Calculated properties

optB86b-vdW predicts that rhombohedral Si(BO3)Cl (R3) has a magnetic moment of 0.00 μB/atom.
r2SCAN meta-GGA gives Ce3TlN (Pm-3m) a density of 8.50 g/cm³, an energy above competing phases of -68 meV/atom, a cohesive energy of 4.70 eV/atom and a states at Fermi level of 0.88 per eV per atom.
r2SCAN meta-GGA predicts that tetragonal Ta4Rh5Sb5 (I-4) has a calculated band gap of 1.17 eV.
HSE06 hybrid DFT predicts that BaHg2ZnSe4 (I222) has a calculated least direct gap of 1.76 eV.
PBEsol, fully quasi-harmonic predicts that tetragonal PtCu3Zn4 (I4/mmm) has a mean linear thermal expansion at 300 K in the full quasi-harmonic approximation by PBEsol of 16.4 10⁻⁶/K.
r2SCAN meta-GGA gives tetragonal Hf3Ni4Sb4 (I-42m) a calculated band gap of 0.79 eV.
HSEsol predicts that wurtzite MgSe (P63mc) has a magnetic moment of 0.00 μB/atom.
DD-r2SCANH with spin-orbit coupling predicts that orthorhombic KNa2AuO2 (Pnnm) has an excess of the least direct gap over the band gap by DD-r2SCANH of 0.03 eV.
r2SCAN meta-GGA predicts that orthorhombic Li3SmTl4 (Cmcm) has a volume of 22.8 Å³/atom.
r2SCAN+rVV10 predicts that HgIn2S4 (Fd-3m) has a shear modulus of 22 GPa and a Young's modulus of 61 GPa.
r2SCAN meta-GGA gives tetragonal Na5LiSb2 (P-4m2) a density of 3.09 g/cm³, an energy above competing phases of 34 meV/atom and a cohesive energy of 2.08 eV/atom.
r2SCAN meta-GGA gives SrGa2 (P6/mmm) a shear modulus of 36 GPa and a Young's modulus of 87 GPa.
r2SCAN meta-GGA gives cubic RbKO (P-43m) a density of 3.30 g/cm³, an energy above competing phases of 9 meV/atom and a cohesive energy of 2.58 eV/atom.
r2SCAN meta-GGA predicts that cubic MnRu (Pm-3m) has a density of 9.66 g/cm³, an energy above competing phases of -21 meV/atom, a cohesive energy of 4.88 eV/atom and a states at Fermi level of 0.48 per eV per atom.
r2SCAN+U gives Mo2O3 (Ia-3) a volume of 12.4 Å³/atom.
r2SCAN meta-GGA predicts that monoclinic Ba3In2P4 (C2/c) has an electronic permittivity by r2SCAN of 8.49.
DFT (PBE) gives Na2Pd(SeO4)2 (P-1) a formation energy of -0.98 eV/atom.
r2SCAN meta-GGA gives rhombohedral CaTcO3 (R-3c) a volume of 11.7 Å³/atom. Experimentally, CaTcO3 (Pnma) has a volume of 11.56 Å³/atom (293 K, diffraction).
r2SCAN+rVV10 predicts that tetragonal Mn5FeAl2 (P-4m2) has a formation energy of -0.17 eV/atom.
r2SCAN meta-GGA gives tetragonal Ho2Au (I4/mmm) a formation energy of -0.62 eV/atom.
r2SCAN meta-GGA gives tetragonal Zr2Ir (I4/mcm) a volume of 20.4 Å³/atom.
HSE06 hybrid DFT predicts that orthorhombic CsAlTiO4 (Imm2) has a calculated band gap of 5.80 eV.
r2SCAN+U predicts that A-site-ordered perovskite CaCu3Fe4O12 (Im-3) has a bulk modulus of 200 GPa.
r2SCAN meta-GGA gives ScNi4Al8 (I4/mmm) a magnetic moment of 0.00 μB/atom.